Computed values

When ZrInN<sub>2</sub> (zirconium indium nitride) (No. 129) (2/2 SL) is calculated with MACE-MPA-0 (machine-learned potential), the formation energy from the elements is -0.65 eV per atom.
When fluorite-type ScH<sub>2</sub> (No. 225) is calculated with PBE, the average volume per atom is 9.1 Å3/atom. In the lab, it shows a volume of 9.12 Å³/atom (diffraction).
When CaZn2Sb2 (P-3m1) (at 1.5 GPa) is calculated with PBE+SOC, the electronic DOS in a window of about ±0.2 eV centered on the Fermi energy is 0.046 states/eV per atom.
When magnesite (MgCO3) (R-3c) (-0.5% biaxial strain in the (0001) plane) is calculated with TPSS, the average volume per atom is 9.4 Å3/atom. In experiments on unstrained MgCO3 (R-3c), the volume is 9.32 Å³/atom (diffraction).
We ran PBEsol on HSE06 bands + SOC on hexagonal ZnS (-3% equibiaxial strain in (0001)) and found that its orientation-averaged electron mobility at 300 K is 498.1 cm² V⁻¹ s⁻¹, its electron mobility μ<sub>n</sub> (avg. in strained plane, T = 300 K) is 456.8 cm² V⁻¹ s⁻¹, its out-of-plane electron mobility at 300 K under in-plane strain is 580.7 cm² V⁻¹ s⁻¹, its p-type carrier mobility at 300 K (orientational average) is 52.84 cm² V⁻¹ s⁻¹, its mean mobility of holes parallel to the strained plane at 300 K is 60.89 cm² V⁻¹ s⁻¹ and its hole mobility perpendicular to the strained plane at 300 K is 36.74 cm² V⁻¹ s⁻¹. As measured, unstrained ZnS (phase not stated) has an electron mobility of 165 cm²/(V s) (300 K, drift mobility) and a hole mobility of 10 cm²/(V s) (300 K, high purity).
When GaB<sub>3</sub>P<sub>4</sub> (No. 215) is calculated with PET-OMat-S (machine-learned potential), the shear modulus (VRH average) is 97.42 GPa, the VRH Young's modulus is 233.1 GPa, the Γ-point frequency of the computational cell's topmost phonon branch is 696.5 cm^-1, the energy relative to the composition-weighted average of BP and GaP in their F-43m forms is 216.3 meV per atom, the Poisson's ratio (Voigt–Reuss–Hill average) is 0.196 and the Vickers hardness predicted by an empirical model is 14.71 GPa.
When zinc-blende BeS (No. 216) ([111] axis strained uniaxially by +1.6%) is calculated with LDA, the effective mass of electrons is 0.35 mₑ.
We ran WC on breithauptite (NiSb) (P63/mmc) (-1.5% uniaxial strain along [0001]) and found that its electronic DOS in a window of about ±0.2 eV centered on the Fermi energy is 0.529 states/eV per atom and its mean carrier speed at the Fermi energy is 5.972 10⁵ m/s.
We ran PET-OMat-S (machine-learned potential) on the Ti-W-Al compound Ti<sub>3</sub>W<sub>3</sub>Al<sub>2</sub> (No. 155) and found that its second-order elastic constant C<sub>44</sub> is 82.29 GPa, its Poisson's ratio (Voigt–Reuss–Hill average) is 0.322, its polycrystalline longitudinal sound velocity is 5.091 km/s, its S-wave velocity of the polycrystalline material is 2.607 km/s and its Debye characteristic temperature from elastic data is 345.4 K.
We ran PBE on tr3-CaSi<sub>2</sub> ([11-20] axis strained uniaxially by -1.2%) and found that its electronic DOS in a window of about ±0.2 eV centered on the Fermi energy is 0.232 states/eV per atom, its mean carrier speed at the Fermi energy is 4.062 10⁵ m/s, its free-carrier plasma energy averaged over all directions is 2.427 eV and its direction-averaged ρλ is 40.20 10⁻¹⁶ Ω m².
When SrFI (P4/nmm) (on the lattice of BaFI) is calculated with LDA, the effective mass of electrons is 0.28 mₑ.
When rock-salt SrSe (No. 225) ([001] axis strained uniaxially by +0.75%) is calculated with MS2 (remark: doubtful), the effective mass of electrons is 0.40 mₑ.